First-principles data

* LiAs (P4/mmm, No. 123): PBEsol calculated band gap 0.00 eV
* Ba3Ru2O7 (I4/mmm, No. 139): r2SCAN calculated band gap 0.00 eV
* WMoSe4, nanosheet: HSE06@PBE calculated band gap 2.00 eV
* Al3AsSb2 (I-4m2, No. 119): AM05 calculated band gap 0.97 eV
* PbCd2SeTe2 (Cm, No. 8): r²SCAN+rVV10 calculated band gap 1.14 eV
* ZrSi3O8 (P3, No. 143), uniaxial ε_[0001] = +1.6%, ε_⊥ = 0: HSE06@PBE calculated band gap 6.71 eV
* YGaAl2N4 (C2/m, No. 12), uniaxially strained by -0.5% along [100]: LDA calculated band gap 1.76 eV
* MgZnO2 (P3m1, No. 156), +3% (0001) biaxial strain, out-of-plane dimension fixed: HSE06@PBE calculated band gap 3.39 eV; vs observed: Mg0.5Zn0.5O (alloy): band gap 4.5 eV (film, metastable solid solution)
* Sr2HfSnO6 (I4/m, No. 87), uniaxially strained by -3% along [110]: PBEsol calculated band gap 3.94 eV
* InGaN2 (P3m1, No. 156), +2% biaxial strain parallel to (0001): PBE calculated band gap 0.18 eV; vs observed: In0.5Ga0.5N (alloy, wurtzite, P63mc): band gap 1.75 eV (film, 295 K, optical absorption)
* Cd5SeTe4 (R3m, No. 160): PBEsol calculated band gap 0.35 eV; vs observed: Cd5SeTe4 (alloy, F-43m): band gap 1.43 eV (photoluminescence)
* GeBiGaSe4, sheet: PBE calculated band gap 0.61 eV
* NaBiO3 (R3c, No. 161), with the lattice vectors of NaNbO3: HSE06 calculated band gap 1.96 eV; vs observed: unstrained NaBiO3 (R-3): band gap 2.6 eV
* GaAl5N6 (R3, No. 146): HSE06@PBE calculated band gap 4.92 eV
* CaTi4O8 (R-3m, No. 166): PBEsol calculated band gap 0.00 eV
* LaYAl2O6 (P4/mmm, No. 123): HSE06@PBE calculated band gap 4.91 eV
* FeCo6 (R-3m), -0.75% biaxial strain in the (0001) plane: PBEsol calculated band gap 0.00 eV
* In2GaYN4 (Pm): GW (G0W0@PBE) calculated band gap 1.16 eV
* body-centered cubic Mo, under 20 GPa: PBEsol calculated band gap 0.00 eV; vs observed: Mo (Im-3m) at ambient pressure: band gap 0 eV (a metal, no gap)
* cubic BP, uniaxial ε_[110] = -3%, ε_⊥ = 0: GW (G0W0@PBEsol) calculated band gap 1.60 eV; vs observed: unstrained BP (F-43m): band gap 2.1 eV (indirect)
* GeSi5 (Amm2): HSE06 calculated band gap 0.96 eV
* CdCuO2 (P4/nmm, No. 129): HSEsol calculated band gap 0.00 eV
* SnCdO2 (P4/nmm, No. 129), with the lattice vectors of SnGeO2: rev-vdW-DF2 calculated band gap 0.00 eV
* GaAlNSb (P3m1): PW91 calculated band gap 0.00 eV